Task: estimate the revTPSS result for monoclinic GaAlIn2P2Sb2 (space group Pm).
Answer: energy of mixing ΔE_mix (reference states: InGaPSb and InAlPSb, both in space group Pm) 0.714 meV per atom

Q: What does DFT-r2SCAN give for tetragonal Pb4S2SeTe (space group P4mm) (+1.5% [100] uniaxial strain)?
A: The E_strained − E_unstrained is 1.128 meV per atom and the σ (uniaxial, tension positive) is 0.809 GPa.

Q: What does DFT-r2SCAN give for rhombohedral HgCdSTe (space group R3m) (biaxially strained by -3.6% in the (10-10) plane, cell otherwise fixed) (remark: doubtful: two programs disagree under PBEsol)?
A: The E_strained − E_unstrained is 27.72 meV per atom.

Q: What does DFT-PBEsol give for triclinic AlRbCl6 (space group P1)?
A: The volume is 33.1 Å³ per atom.

Q: What does DFT-PBEsol give for hexagonal ZnCsAs (space group P-6m2)?
A: The c13 is 8.62 GPa, the c33 is 52.04 GPa, the c44 is 13.69 GPa, the Poisson's ratio (Voigt–Reuss–Hill average) is 0.233, the polycrystalline longitudinal sound velocity is 3.497 km/s and the polycrystalline shear wave velocity is 2.064 km/s.

Task: estimate the DFT-HSE06 result for orthorhombic ZnHgPb2Te4 (space group Pmm2).
Answer: theoretical VBM–CBM gap 0.57 eV

Q: What does mBEEF give for tetragonal TiZrSi (space group P4/nmm)?
A: The density of electronic states g(E) within roughly 0.2 eV on either side of the Fermi level is 0.823 states/eV per atom.

Q: What does TASK give for CuPt-type AgPt?
A: The density of electronic states g(E) within roughly 0.2 eV on either side of the Fermi level is 0.357 states/eV per atom and the average vF is 9.559 10⁵ m/s.

Task: estimate the PET-OMat-S (machine-learned potential) result for rhombohedral BiSrBaI (space group R3m).
Answer: c44 10.01 GPa, Poisson's ratio (Voigt–Reuss–Hill average) 0.262, polycrystalline longitudinal sound velocity 2.498 km/s, polycrystalline shear wave velocity 1.419 km/s and ΘD (elastic) 131.7 K

Q: What does DFT-PBEsol give for hexagonal AlCu6Ge (space group P-6m2)?
A: The lowest ω_opt(Γ) (< 0 if imaginary) is 108.8 cm⁻¹, the phonon resistivity ρph perpendicular to c at T = 300 K is 6.931 μΩ-cm, the phonon-limited resistivity along the c axis at 300 K is 5.386 μΩ-cm, the e-ph coupling constant is 0.288 and the electron mean free path at 300 K is 14.07 nm.

Q: What does DFT-PBEsol give for alpha-Si3N4 (space group P31c) (+1.5% biaxial strain in the (11-20) plane)?
A: The theoretical VBM–CBM gap is 4.58 eV.
In experiments on unstrained Si3N4 (P31c), the optical gap is 5.6 eV (powder, diffuse reflectance edge).

Q: What does PBEsol+DMFT give for tetragonal NiSrC (space group P4_2/mmc)?
A: The largest lasting magnetic moment of any d shell in the paramagnetic regime is 0.074 Bohr magnetons, the largest instantaneous d-electron local moment is 1.042 Bohr magnetons and the mass enhancement m*/m is 1.167.

Q: What does PET-OMAD-S (machine-learned potential) give for hexagonal Au2ScMgSi2 (space group P-6m2)?
A: The formation enthalpy is -0.64 eV/atom.

Task: estimate the DFT-r2SCAN result for trigonal TiCu2P2 (space group P-3m1).
Answer: density of electronic states g(E) within roughly 0.2 eV on either side of the Fermi level 0.184 states/eV per atom, arithmetic mean of the Voigt and Reuss shear moduli 70.89 GPa, E_Hill 181.8 GPa, c11 242.0 GPa, c12 94.16 GPa and c13 88.96 GPa

Q: What does DFT-PBEsol give for orthorhombic Pd4NbHf (space group Pmmm)?
A: The lowest ω_opt(Γ) (< 0 if imaginary) is 92.58 cm⁻¹.

Task: estimate the PET-MAD-S 1.6 (machine-learned potential) result for hexagonal Zn3Pt2Sc (space group P6/mmm).
Answer: arithmetic mean of the Voigt and Reuss shear moduli 49.74 GPa, E_Hill 132.6 GPa, c11 174.1 GPa, c12 95.91 GPa, c13 100.8 GPa and c33 277.2 GPa

Q: What does DFT-PBEsol give for tetragonal BiTaTi2 (space group P4/mmm)?
A: The c13 is 81.81 GPa, the c33 is 228.1 GPa, the c44 is 74.11 GPa, the Poisson's ratio (Voigt–Reuss–Hill average) is 0.280, the polycrystalline longitudinal sound velocity is 4.513 km/s and the polycrystalline shear wave velocity is 2.496 km/s.

Task: estimate the DFT-r2SCAN result for cubic InSr3O (space group Pm-3m) (remark: without LO-TO splitting).
Answer: highest-frequency Γ mode without LO–TO splitting 228 cm⁻¹

Task: estimate the DD-r2SCANH+SOC result for rhombohedral TiBi2CaO6 (space group R3).
Answer: theoretical VBM–CBM gap 4.07 eV

Task: estimate the DFT-PBEsol result for tetragonal Au2RhY (space group P4/mmm).
Answer: formation enthalpy -0.69 eV/atom

Q: What does AM05 give for orthorhombic Ag3Pd5 (space group Cmmm) (+0.8% [010] uniaxial strain)?
A: The density of electronic states g(E) within roughly 0.2 eV on either side of the Fermi level is 0.824 states/eV per atom, the E_strained − E_unstrained is 0.235 meV per atom and the σ (uniaxial, tension positive) is 0.746 GPa.

Q: What does PET-MAD-S 1.6 (machine-learned potential) give for rhombohedral Zn2Hg3S4Te (space group R3m) (remark: without LO-TO splitting)?
A: The highest-frequency Γ mode without LO–TO splitting is 324 cm⁻¹.

Task: estimate the DFT (LDA) result for tetragonal ordered Sn0.5Ge0.5S2 (space group I-4) (biaxially strained by +4.5% in the (100) plane, cell otherwise fixed).
Answer: E_strained − E_unstrained 17.44 meV per atom and average in-plane stress (σxx + σyy)/2 (tensile > 0) 2.481 GPa

Task: estimate the DFT-PBEsol result for monoclinic GaCaH5 (space group P2_1) (under biaxial strain of +2% in the (001) plane) (remark: without LO-TO splitting).
Answer: highest-frequency Γ mode without LO–TO splitting 1899 cm⁻¹